{"formula": "tetragonal Y3Au2In", "sg": "P4/mmm", "xc": "r2SCAN", "cell parameter a [Å]": 3.614, "cell parameter along the c axis [Å]": 11.13, "density [g/cm^3]": 8.855, "mean nearest-neighbour (NN) spacing [Å]": 3.119, "mean separation ⟨d⟩ between gold and its 8 closest neighbors [Å]": 3.108}
{"formula": "tetragonal Hg2SnGeP4", "sg": "I-4", "xc": "r2SCAN", "formation enthalpy [eV atom⁻¹]": -0.01}
{"formula": "Y2Si", "sg": "Cmcm", "xc": "HSE06", "calculated E_gap [eV]": 0.00}
{"formula": "Heusler Co2MnGa", "sg": "Fm-3m", "case": "-1% biaxial strain in the (111) plane", "expt.": "Co2MnGa (Fm-3m): highest zone-centre phonon = 260 cm⁻¹ (film, room-temperature infrared reflectance and transmittance)", "xc": "r2SCAN", "remark": "without LO-TO splitting", "highest optical phonon frequency at Γ [cm^-1]": 289}
{"formula": "rhombohedral SnSi6C7", "sg": "R3m", "xc": "PBEsol", "B0 [GPa]": 204}
{"formula": "monoclinic Cu2Ga2SeSTe2", "sg": "C2", "xc": "PBEsol", "remark": "without LO-TO splitting", "highest optical phonon frequency at Γ [cm^-1]": 301}
{"formula": "MgAg2GeSe4", "sg": "I-4", "xc": "vdW-DF3-opt1", "formation enthalpy [eV atom⁻¹]": -0.44}
{"formula": "rhombohedral Cd2HgZn2Te5", "sg": "R3m", "xc": "PBEsol", "VRH shear modulus G [GPa]": 16.76, "Young's modulus E in the Hill approximation [GPa]": 44.60, "elastic tensor component C11 [GPa]": 66.07, "elastic tensor component C12 [GPa]": 33.68, "elastic tensor component C13 [GPa]": 28.58}